Calculated properties

InAl₂P₂As(100) surface (Imm2), 8.0 Å film by HSE06 => calculated electronic band gap 2.02 eV
α-NaS(101̄0) surface, 17.6 Å film by PBE0@PBE => calculated electronic band gap 2.22 eV
Sr2TiSnO6 (I4/m) by r2SCANh => calculated electronic band gap 4.12 eV
orthorhombic SrSnO₃ (Pnma) by HSE06@PBE => calculated electronic band gap 3.04 eV; vs expt.: optical gap 4.06 eV (perovskite)
ordered In₀.₇₅Ga₀.₂₅Se (Pm), 2D sheet, 2 layers by HSE06 => calculated electronic band gap 1.80 eV
LaSi₂NbO₈ (I4̄m2) by r²SCAN => calculated electronic band gap 2.65 eV
Sb2Te3 (Pnma), sheet, 2 layers by optB86b-vdW => calculated electronic band gap 0.53 eV; vs expt.: bulk Sb2Te3 (rhombohedral, R-3m): band gap 0.3 eV
GeSb₂SeTe₃ (R3m), 2D sheet, 2 layers by HSE06 (remark: doubtful: the k-points may have missed a band edge, or a crossing of bands) => calculated electronic band gap 0.15 eV
ordered Zr₀.₅Ti₀.₅O₂ (I4₁/a) by r²SCAN => calculated electronic band gap 3.59 eV; vs expt.: Zr0.5Ti0.5O2 (alloy, Pbcn): band gap 3.65 eV (diffuse reflectance at room temperature)
ordered Sc₀.₅In₀.₅N (R3̄m) by HSE03 => calculated electronic band gap 2.89 eV
BiSbSTe2 (R3m) by PBE+D3(BJ) => calculated electronic band gap 0.41 eV
ZnO(101̄0) surface, 14.2 Å film by r2SCANh+D4 => calculated electronic band gap 2.04 eV; vs expt.: bulk ZnO (P63mc): band gap 3.44 eV
HfSnTe₂Se₂ (C2) by PBE0 => calculated electronic band gap 1.78 eV
Al₂CS(112̄0) surface (R3m), 6.9 Å film by r²SCAN => calculated electronic band gap 1.43 eV
PtCuAl₄ (Cmme) by PBE => calculated electronic band gap 0.00 eV
BAs (P3m1), 2D sheet, 2 layers by LDA => calculated electronic band gap 0.63 eV; vs expt.: bulk BAs (cubic (zinc blende), F-43m): band gap 1.82 eV (single crystal, 300 K, UV-visible absorption)
CsSnI₂Br perovskite (P4/mmm) by revPBE => calculated electronic band gap 0.41 eV; vs expt.: CsSnI2Br (phase not stated): optical gap 1.37 eV (Tauc plot)
B20 CoGe(001) surface (P2₁3), 9.3 Å film by r²SCAN => calculated electronic band gap 0.00 eV; vs expt.: bulk CoGe (P213): band gap 0 eV (metallic, no gap)
BeSiP2 (R3m), (11-20) surface, 7.2 Å film by r2SCAN+D3(BJ) => calculated electronic band gap 0.69 eV
ordered CdSe₀.₅Te₀.₅(112̄0) surface (P3m1), 9.1 Å film by HSE06 => calculated electronic band gap 2.23 eV
ordered SnS₁.₇₅Se₀.₂₅ (P3m1) by HSE06 => calculated electronic band gap 1.49 eV
Zr2NC (R-3m), (11-20) surface, 6.5 Å film by PW91 => calculated electronic band gap 0.00 eV
CoNiSi₄ (P4/mmm) by r²SCAN => calculated electronic band gap 0.00 eV
Nb₂W₂S₄Te₃Se, 2D sheet by PBEsol+SOC => calculated electronic band gap 0.00 eV